Q: What does r2SCAN give for double perovskite TaLa2NaO6?
A: The V/N is 14 Å³/atom.

Q: What does r2SCAN give for TiHfSb (space group Pnma)?
A: The V/N is 20 Å³/atom.

Q: What does r²SCAN+rVV10 give for TiRh (space group P4/mmm)?
A: The V/N is 15 Å³/atom.
In the lab, TiRh (P4/mmm) shows a volume of 14.60 Å³/atom (diffraction).

Task: estimate the r2SCAN result for WMgN2 (space group P6_3/mmc).
Answer: V/N 10 Å³/atom

Task: estimate the r2SCAN result for ferroelectric RbH2PO4 (space group Fdd2).
Answer: V/N 13 Å³/atom
In the lab, RbH2PO4 (Fdd2) shows a volume of 13.04 Å³/atom (diffraction).

Task: estimate the r²SCAN+rVV10 result for YSb3Se6 (space group P2_1/m).
Answer: V/N 29 Å³/atom

Q: What does r2SCAN give for Al6Sr4O12Te sodalite?
A: The V/N is 18 Å³/atom.

Q: What does r²SCAN+rVV10 give for SrLi2Br4 (space group C2/m)?
A: The V/N is 30 Å³/atom.